First-principles data

1. zircon (ZrSiO4): optB86b-vdW volume 11.0 Å³/atom [observed: volume = 10.86 Å³/atom (diffraction)]
2. cementite (Fe3C): OFR2 volume 9.3 Å³/atom [observed: volume = 9.67 Å³/atom (140 K, diffraction)]
3. Er (P63/mmc): LAK volume 32.7 Å³/atom [observed: volume = 30.50 Å³/atom (43 K, diffraction)]
4. beta-GaS (P63/mmc): revTPSS (remark: it relaxed far from the starting structure) volume 26.7 Å³/atom [observed: volume = 21.57 Å³/atom (diffraction)]
5. cotunnite-type BaI2: vdW-DF3-opt2 volume 41.0 Å³/atom [observed: volume = 42.18 Å³/atom (diffraction)]
6. Cs2TeI6 (Fm-3m): HSE06 volume 48.0 Å³/atom
7. D8m Cr5Si3: AM05 volume 11.4 Å³/atom [observed: volume = 12.18 Å³/atom (diffraction)]
8. ThO2 (Fm-3m): PBE volume 14.8 Å³/atom [observed: volume = 14.57 Å³/atom (diffraction)]
9. Lu5Ge3 (P63/mcm): r2SCAN volume 22.7 Å³/atom
10. GaTi2 (P63/mmc): revPBE volume 16.5 Å³/atom [observed: volume = 16.15 Å³/atom (diffraction)]
11. beta-UO3: r2SCAN+D3 volume 15.2 Å³/atom [observed: UO3 (Pm-3m): volume = 17.82 Å³/atom (diffraction)]
12. Cr23C6 (Fm-3m): PBEsol volume 9.8 Å³/atom [observed: volume = 10.41 Å³/atom (diffraction)]
13. PdH (Fm-3m): r2SCAN+D3 volume 8.5 Å³/atom [observed: volume = 8.12 Å³/atom (diffraction)]
14. Li2WO4 (R-3): r2SCAN+D3 volume 13.2 Å³/atom [observed: volume = 13.61 Å³/atom (diffraction)]
15. BaN6 (P21/m): PBE volume 16.8 Å³/atom
16. Ta2Rb3AsS11 (Cc): r2SCAN0 volume 27.0 Å³/atom [observed: volume = 25.67 Å³/atom (100 K, diffraction)]